Task: estimate the MACE-MPA-0 (machine-learned potential) result for Ni10MoV [P-1].
Answer: bulk modulus 211 GPa

Q: What does r2SCAN give for CdBeRb2As2 [P-4m2]?
A: The density is 4.561 g/cm³, the mean distance to the nearest neighbour is 2.909 Å, the lattice constant a is 4.419 Å, the lattice constant c is 8.246 Å and the mean distance from the Be site to its 4 nearest neighbours is 2.654 Å.

In the lab, LuRbO2 (R-3m) shows a volume of 15.98 Å³/atom (diffraction).
Task: estimate the PET-OMAD-S (machine-learned potential) result for LuRbO2 [P63/mmc].
Answer: volume 15.9 Å³/atom

Q: What does r²SCAN+SOC give for SnBa2Ge [C2]?
A: The density of states within about 0.4 eV of the Fermi level is 0.399 states/eV per atom.

As measured, unstrained BN (3-layer polytype, R3m) has an optical gap of 5.95 eV (8 K, micro-photoluminescence).
Task: estimate the sX-LDA result for r-BN [R3m] (-1% uniaxial strain along [11-20]).
Answer: theoretical band gap 4.99 eV

Task: estimate the HSE12 result for PbP [P-3m1].
Answer: theoretical band gap 0.00 eV

When unstrained CuInS2 (I-42d) is measured, the volume is 21.04 Å³/atom (diffraction).
Q: What does vdW-DF-cx give for chalcopyrite CuInS2 [I-42d] (-3% biaxial strain in the (001) plane)?
A: The volume is 20.9 Å³/atom.

Q: What does HSE06+D3 give for TiAs2S6 [R3]?
A: The theoretical smallest direct gap is 2.329 eV.

Task: estimate the PBEsol result for NiGe [P4/nmm] (remark: without LO-TO splitting).
Answer: top optical phonon 284 cm-1

Q: What does HISS give for ZnSr2O2Cl2 [I4/mmm]?
A: The volume is 17.9 Å³/atom.

Q: What does r²SCAN+D3(BJ) give for TiZrAs2 [P63mc]?
A: The density of states within about 0.2 eV of the Fermi level is 0.384 states/eV per atom.

Q: What does HSE06 give for GaB3Sb3As [Pmm2]?
A: The theoretical smallest direct gap is 1.166 eV and the hole mass (harmonic mean over directions) is 0.196 m_e.

Task: estimate the r2SCAN result for WSi5C6 [P3m1].
Answer: lowest optical phonon at the zone centre (negative if imaginary) 81.60 cm⁻¹

Q: What does PET-OMat-S (machine-learned potential) give for Ag2Ti [Cmmm]?
A: The volume is 17.7 Å³/atom.

Q: What does PET-MAD-S 1.6 (machine-learned potential) give for CsBi2F7 [Cmmm] (-0.75% uniaxial strain along [001]) (remark: without LO-TO splitting)?
A: The top optical phonon is 446 cm-1.

Q: What does PBEsol give for half-Heusler SnPdZr (biaxially strained by +2% in the (111) plane)?
A: The lowest optical phonon at the zone centre (negative if imaginary) is 166.8 cm⁻¹.